r²SCAN run on BiAlSbO6 (No. 163) finished: intraband plasma frequency = 2.56 eV, √⟨v_F²⟩ = 3.55 ×10⁵ m/s, figure of merit ρ0λ = 28.3 ×10⁻¹⁶ Ω m², plasma frequency along the direction where it is lowest = 2.33 eV, largest principal value of ωp = 2.97 eV, ρλ product along the best axis = 22.4 ×10⁻¹⁶ Ω m²
r²SCAN+rVV10 run on Ba2Pd4PtBi3 (P-4m2) finished: intraband plasma frequency = 3.90 eV, √⟨v_F²⟩ = 4.97 ×10⁵ m/s, figure of merit ρ0λ = 16.7 ×10⁻¹⁶ Ω m², plasma frequency along the direction where it is lowest = 2.35 eV, largest principal value of ωp = 4.47 eV, ρλ product along the best axis = 12.8 ×10⁻¹⁶ Ω m²
r²SCAN run on Ca2AgSn8 (No. 123) finished: intraband plasma frequency = 5.30 eV, √⟨v_F²⟩ = 8.08 ×10⁵ m/s, figure of merit ρ0λ = 15.4 ×10⁻¹⁶ Ω m², plasma frequency along the direction where it is lowest = 4.78 eV, largest principal value of ωp = 6.21 eV, ρλ product along the best axis = 11.5 ×10⁻¹⁶ Ω m²
r²SCAN run on Fe2NiPd9 (No. 123) finished: intraband plasma frequency = 5.14 eV, √⟨v_F²⟩ = 4.39 ×10⁵ m/s, figure of merit ρ0λ = 11.6 ×10⁻¹⁶ Ω m², plasma frequency along the direction where it is lowest = 4.97 eV, largest principal value of ωp = 5.23 eV, ρλ product along the best axis = 10.9 ×10⁻¹⁶ Ω m²
r²SCAN run on FeCo2AuN (No. 123) finished: intraband plasma frequency = 3.65 eV, √⟨v_F²⟩ = 3.23 ×10⁵ m/s, figure of merit ρ0λ = 14.0 ×10⁻¹⁶ Ω m², plasma frequency along the direction where it is lowest = 3.47 eV, largest principal value of ωp = 3.99 eV, ρλ product along the best axis = 10.5 ×10⁻¹⁶ Ω m²
r²SCAN run on Zr4IrSi (No. 124) finished: intraband plasma frequency = 2.55 eV, √⟨v_F²⟩ = 2.14 ×10⁵ m/s, figure of merit ρ0λ = 17.9 ×10⁻¹⁶ Ω m², plasma frequency along the direction where it is lowest = 2.37 eV, largest principal value of ωp = 2.87 eV, ρλ product along the best axis = 14.6 ×10⁻¹⁶ Ω m²
r²SCAN run on La2AuGe3 (No. 69) finished: intraband plasma frequency = 2.71 eV, √⟨v_F²⟩ = 4.47 ×10⁵ m/s, figure of merit ρ0λ = 34.0 ×10⁻¹⁶ Ω m², plasma frequency along the direction where it is lowest = 2.23 eV, largest principal value of ωp = 2.96 eV, ρλ product along the best axis = 31.5 ×10⁻¹⁶ Ω m²
r²SCAN run on Sc3HfZr (C2/m) finished: intraband plasma frequency = 2.53 eV, √⟨v_F²⟩ = 2.09 ×10⁵ m/s, figure of merit ρ0λ = 17.3 ×10⁻¹⁶ Ω m², plasma frequency along the direction where it is lowest = 2.11 eV, largest principal value of ωp = 3.11 eV, ρλ product along the best axis = 11.5 ×10⁻¹⁶ Ω m²
r²SCAN run on Ca2Ni3PtAs4 (P-4m2) finished: intraband plasma frequency = 3.78 eV, √⟨v_F²⟩ = 4.32 ×10⁵ m/s, figure of merit ρ0λ = 16.6 ×10⁻¹⁶ Ω m², plasma frequency along the direction where it is lowest = 3.47 eV, largest principal value of ωp = 3.92 eV, ρλ product along the best axis = 15.1 ×10⁻¹⁶ Ω m²
r²SCAN run on Ca2Au3As (No. 69) finished: intraband plasma frequency = 3.46 eV, √⟨v_F²⟩ = 5.68 ×10⁵ m/s, figure of merit ρ0λ = 26.9 ×10⁻¹⁶ Ω m², plasma frequency along the direction where it is lowest = 1.28 eV, largest principal value of ωp = 4.26 eV, ρλ product along the best axis = 17.2 ×10⁻¹⁶ Ω m²
r²SCAN+rVV10 run on AgRh4Te8 (No. 216) finished: intraband plasma frequency = 2.47 eV, √⟨v_F²⟩ = 3.21 ×10⁵ m/s, figure of merit ρ0λ = 29.3 ×10⁻¹⁶ Ω m²
r²SCAN run on Mg3Rh2Cu (No. 65) finished: intraband plasma frequency = 4.92 eV, √⟨v_F²⟩ = 8.30 ×10⁵ m/s, figure of merit ρ0λ = 17.6 ×10⁻¹⁶ Ω m², plasma frequency along the direction where it is lowest = 3.97 eV, largest principal value of ωp = 5.38 eV, ρλ product along the best axis = 15.2 ×10⁻¹⁶ Ω m²
r²SCAN+rVV10 run on Ba2CuAu3Bi4 (No. 115) finished: intraband plasma frequency = 3.92 eV, √⟨v_F²⟩ = 6.77 ×10⁵ m/s, figure of merit ρ0λ = 23.5 ×10⁻¹⁶ Ω m², plasma frequency along the direction where it is lowest = 1.90 eV, largest principal value of ωp = 4.61 eV, ρλ product along the best axis = 17.4 ×10⁻¹⁶ Ω m²
r²SCAN run on ScCu6Al6 (No. 71) finished: intraband plasma frequency = 5.26 eV, √⟨v_F²⟩ = 7.79 ×10⁵ m/s, figure of merit ρ0λ = 14.4 ×10⁻¹⁶ Ω m², plasma frequency along the direction where it is lowest = 4.70 eV, largest principal value of ωp = 6.17 eV, ρλ product along the best axis = 10.5 ×10⁻¹⁶ Ω m²
r²SCAN run on Sc10In3Bi3 (P-62m) finished: intraband plasma frequency = 1.38 eV, √⟨v_F²⟩ = 2.00 ×10⁵ m/s, figure of merit ρ0λ = 54.0 ×10⁻¹⁶ Ω m², plasma frequency along the direction where it is lowest = 1.11 eV, largest principal value of ωp = 1.50 eV, ρλ product along the best axis = 47.2 ×10⁻¹⁶ Ω m²
r²SCAN run on CaRh2Sb2 (No. 129) finished: intraband plasma frequency = 3.95 eV, √⟨v_F²⟩ = 5.00 ×10⁵ m/s, figure of merit ρ0λ = 16.5 ×10⁻¹⁶ Ω m², plasma frequency along the direction where it is lowest = 2.50 eV, largest principal value of ωp = 4.50 eV, ρλ product along the best axis = 12.3 ×10⁻¹⁶ Ω m²
r²SCAN run on PdSbO4 (Pnc2) finished: intraband plasma frequency = 0.80 eV, √⟨v_F²⟩ = 1.04 ×10⁵ m/s, figure of merit ρ0λ = 90.5 ×10⁻¹⁶ Ω m², plasma frequency along the direction where it is lowest = 0.47 eV, largest principal value of ωp = 0.95 eV, ρλ product along the best axis = 69.2 ×10⁻¹⁶ Ω m²
r²SCAN run on Mg5PdPt6 (Immm) finished: intraband plasma frequency = 5.05 eV, √⟨v_F²⟩ = 6.91 ×10⁵ m/s, figure of merit ρ0λ = 14.3 ×10⁻¹⁶ Ω m², plasma frequency along the direction where it is lowest = 4.55 eV, largest principal value of ωp = 5.52 eV, ρλ product along the best axis = 12.9 ×10⁻¹⁶ Ω m²
r²SCAN run on NbVPd2 (No. 123) finished: intraband plasma frequency = 4.12 eV, √⟨v_F²⟩ = 3.65 ×10⁵ m/s, figure of merit ρ0λ = 12.2 ×10⁻¹⁶ Ω m², plasma frequency along the direction where it is lowest = 3.49 eV, largest principal value of ωp = 4.40 eV, ρλ product along the best axis = 11.2 ×10⁻¹⁶ Ω m²
r²SCAN run on Li2IrIn (No. 216) finished: intraband plasma frequency = 6.18 eV, √⟨v_F²⟩ = 8.79 ×10⁵ m/s, figure of merit ρ0λ = 11.5 ×10⁻¹⁶ Ω m²
r²SCAN run on BaNiGe3 (No. 107) finished: intraband plasma frequency = 4.47 eV, √⟨v_F²⟩ = 6.74 ×10⁵ m/s, figure of merit ρ0λ = 17.4 ×10⁻¹⁶ Ω m², plasma frequency along the direction where it is lowest = 3.76 eV, largest principal value of ωp = 4.79 eV, ρλ product along the best axis = 15.6 ×10⁻¹⁶ Ω m²
r²SCAN run on ZrTa2 (No. 227) finished: intraband plasma frequency = 4.26 eV, √⟨v_F²⟩ = 2.73 ×10⁵ m/s, figure of merit ρ0λ = 8.18 ×10⁻¹⁶ Ω m², spin polarisation of the current = -12 %
r²SCAN run on TaMnCo (Imma) finished: intraband plasma frequency = 2.98 eV, √⟨v_F²⟩ = 2.64 ×10⁵ m/s, figure of merit ρ0λ = 15.7 ×10⁻¹⁶ Ω m², plasma frequency along the direction where it is lowest = 2.81 eV, largest principal value of ωp = 3.14 eV, ρλ product along the best axis = 14.2 ×10⁻¹⁶ Ω m²
r²SCAN+U run on BaLa4Mn5O15 (No. 12) finished: intraband plasma frequency = 3.10 eV, √⟨v_F²⟩ = 7.51 ×10⁵ m/s, figure of merit ρ0λ = 39.8 ×10⁻¹⁶ Ω m², plasma frequency along the direction where it is lowest = 2.91 eV, largest principal value of ωp = 3.19 eV, ρλ product along the best axis = 37.9 ×10⁻¹⁶ Ω m²
r²SCAN run on tetragonal BaNi2As2 finished: intraband plasma frequency = 4.57 eV, √⟨v_F²⟩ = 4.79 ×10⁵ m/s, figure of merit ρ0λ = 11.6 ×10⁻¹⁶ Ω m², plasma frequency along the direction where it is lowest = 2.73 eV, largest principal value of ωp = 5.25 eV, ρλ product along the best axis = 8.92 ×10⁻¹⁶ Ω m²; vs experiment: plasma energy = 4.33 eV (single crystal, in the basal plane, 300 K, reflectance)
r²SCAN run on Mg3CuZn2 (No. 63) finished: intraband plasma frequency = 6.24 eV, √⟨v_F²⟩ = 9.61 ×10⁵ m/s, figure of merit ρ0λ = 12.8 ×10⁻¹⁶ Ω m², plasma frequency along the direction where it is lowest = 5.54 eV, largest principal value of ωp = 6.63 eV, ρλ product along the best axis = 11.4 ×10⁻¹⁶ Ω m²
r²SCAN run on Dy4RhIn (No. 216) finished: intraband plasma frequency = 1.31 eV, √⟨v_F²⟩ = 1.93 ×10⁵ m/s, figure of merit ρ0λ = 60.2 ×10⁻¹⁶ Ω m²
r²SCAN run on delta-WN finished: intraband plasma frequency = 8.55 eV, √⟨v_F²⟩ = 7.64 ×10⁵ m/s, figure of merit ρ0λ = 5.25 ×10⁻¹⁶ Ω m², plasma frequency along the direction where it is lowest = 8.43 eV, largest principal value of ωp = 8.79 eV, ρλ product along the best axis = 5.07 ×10⁻¹⁶ Ω m²
r²SCAN run on ZnGa4Sn (No. 191) finished: intraband plasma frequency = 8.88 eV, √⟨v_F²⟩ = 12.0 ×10⁵ m/s, figure of merit ρ0λ = 8.03 ×10⁻¹⁶ Ω m², plasma frequency along the direction where it is lowest = 6.64 eV, largest principal value of ωp = 9.82 eV, ρλ product along the best axis = 6.82 ×10⁻¹⁶ Ω m²
r²SCAN run on CuZnF6 (P-31c) finished: intraband plasma frequency = 1.41 eV, √⟨v_F²⟩ = 1.82 ×10⁵ m/s, figure of merit ρ0λ = 47.9 ×10⁻¹⁶ Ω m², plasma frequency along the direction where it is lowest = 1.16 eV, largest principal value of ωp = 1.80 eV, ρλ product along the best axis = 31.4 ×10⁻¹⁶ Ω m²
r²SCAN run on Ca5(PO4)3 (No. 176) finished: intraband plasma frequency = 1.18 eV, √⟨v_F²⟩ = 4.10 ×10⁵ m/s, figure of merit ρ0λ = 149 ×10⁻¹⁶ Ω m², plasma frequency along the direction where it is lowest = 0.15 eV, largest principal value of ωp = 2.03 eV, ρλ product along the best axis = 50.1 ×10⁻¹⁶ Ω m²
r²SCAN run on YPt2Si2 (I4/mmm) finished: intraband plasma frequency = 5.23 eV, √⟨v_F²⟩ = 5.81 ×10⁵ m/s, figure of merit ρ0λ = 11.1 ×10⁻¹⁶ Ω m², plasma frequency along the direction where it is lowest = 4.81 eV, largest principal value of ωp = 5.97 eV, ρλ product along the best axis = 8.99 ×10⁻¹⁶ Ω m²